Within HSE, CuGaW2O6 (copper gallium tungsten oxide) (R3, #146) is found to have a V/N of 10.5 Å^3/atom.

the Sr-Ag-Ga compound SrAg3Ga2 (P6/mmm, #191) (at the lattice parameters of SrPt3Ga2) was studied in r²SCAN, where its electronic DOS in a window of about ±0.2 eV centered on the Fermi energy equals 0.500 states/eV per atom, its ħω_p (directional average) equals 5.859 eV, its free-carrier plasma energy in the c direction equals 7.456 eV, its directionally averaged resistivity–mean free path product equals 12.25 10⁻¹⁶ Ω m², its ab-plane ρ × λ equals 14.07 10⁻¹⁶ Ω m² and its out-of-plane (c-axis) ρλ product equals 9.733 10⁻¹⁶ Ω m².

Within PET-OMat-S (machine-learned potential), the Pd-Au compound Pd2Au7 (P-31m, #162) is found to have a single-crystal elastic constant C44 of 19.48 GPa, a Hill-averaged Poisson ratio of 0.430, a vL (polycrystal) of 3.174 km s⁻¹, a transverse sound velocity vt of the polycrystalline aggregate of 1.111 km s⁻¹ and a θD from elastic constants of 145.4 K.

ZnAlAsO (Pca21, #29) was studied in r²SCAN, where its lowest zone-centre optic mode frequency (negative when imaginary) equals 81.08 cm^-1.

Within rVV10, Hf3Se5Te (P3m1, #156) is found to have a single-crystal elastic constant C33 of 43.18 GPa, a single-crystal elastic constant C44 of 11.16 GPa and a Hill-averaged Poisson ratio of 0.237.

Ga2Te5 (gallium telluride) (I4/m, #87) ([001], [110] shear strain component = +3.6%) was studied in SCAN, where its calculated minimum direct band gap equals 1.258 eV. In the lab, Ga2Te5 (I4/m) shows a smallest direct gap of 1.36 eV (film, optical absorption corrected for scattering).

Within HSE06+BSE, SrGa2O4 (Pnma) (on the lattice of SrAl2O4) is found to have a BSE refractive index at 589 nm of 1.976.

Sr2Zn2In2GaPb3 (C2, #5) was studied in GGA-PBEsol (remark: without LO-TO splitting), where its highest optical phonon frequency at Γ equals 192 cm^-1.